Task: estimate the DFT-HSE06 result for Mg<sub>3</sub>Cu<sub>4</sub>TeO<sub>8</sub> (R-3m, No. 166).
Answer: calculated band gap 1.3 eV

Q: What does DFT-r2SCAN give for Ca4HfN4 (P-1)?
A: The volume is 17 Å^3/atom.

Task: estimate the r2SCAN+rVV10 result for NbTaO<sub>5</sub> (Cm, No. 8).
Answer: density 6.07 g/cc, formation energy with respect to competing phases 33 meV/atom and cohesion energy 7.19 eV per atom

Task: estimate the DFT-r2SCAN result for interstitial H in rock-salt VC (Fm-3m).
Answer: binding energy (BE) of one additional H atom -1.79 eV, V(host + one H atom) − V(host) 3.4 Å^3 and change in total magnetic moment of the cell on adding one H atom 0.00 μB

Q: What does DFT-r2SCAN give for AgTaS3 (Cmcm)?
A: The volume is 19 Å^3/atom.
Experiment gives it a volume of 18.39 Å³/atom (diffraction).

Q: What does DFT-r2SCAN give for the (110) surface of Sc2Ti6WN9 (P1)?
A: The γ<sub>surf</sub> is 1.4 J/m².

Q: What does DFT-r2SCAN give for Cu2Nb4O11 (P1)?
A: The modulus of rigidity is 69 GPa and the elastic modulus is 178 GPa.

Task: estimate the DFT-r2SCAN result for Ga<sub>3</sub>BO<sub>6</sub> (Pnma, No. 62).
Answer: volume 9 Å^3/atom

Task: estimate the DFT-r2SCAN result for Al<sub>3</sub>FeMnSi (Amm2, No. 38).
Answer: formation energy from the elements -0.2 eV per atom

Task: estimate the r2SCAN+rVV10 result for PtFe<sub>4</sub>Zn<sub>11</sub>I<sub>32</sub> (P1, No. 1).
Answer: formation energy from the elements -0.5 eV per atom

Task: estimate the DFT-r2SCAN result for Hf<sub>3</sub>GeN<sub>2</sub>(10-10) surface (P6<sub>3</sub>/mmc, No. 194).
Answer: workfunction 3.0 eV

Q: What does DFT-PBEsol give for BiSn<sub>2</sub>Co<sub>3</sub>VTaTi(310) surface (Cm, No. 8) (no spin) (remark: may be polar)?
A: The γ<sub>surf</sub> is 2.2 J/m².

Q: What does r2SCAN+rVV10 give for PtRbCs<sub>5</sub>Te<sub>2</sub>(001) surface (Pm, No. 6)?
A: The γ<sub>surf</sub> is 0.3 J/m².

Q: What does DFT-r2SCAN give for Cu<sub>2</sub>NdO<sub>4</sub> (C2/c, No. 15) (remark: 4f moments left out)?
A: The net magnetization is 0.0 μB/atom.

Task: estimate the DFT-r2SCAN result for TiTl<sub>2</sub>F<sub>6</sub> (R-3m, No. 166).
Answer: area-averaged γ of the equilibrium crystal shape (ECS) 0.11 J/m², percentage area of the main crystallographic form in the equilibrium habit 52 %, particle flatness (Wulff model) 1.18, degree of elongation of the equilibrium particle shape 1, equilibrium morphology sphericity 0.86 and formation energy of a 5-nanometer particle -2.968 eV per atom

Task: estimate the DFT-r2SCAN result for Ni<sub>4</sub>NbAs<sub>2</sub>(210) surface (P4<sub>2</sub>/mnm, No. 136) (no spin).
Answer: γ<sub>surf</sub> 1.6 J/m²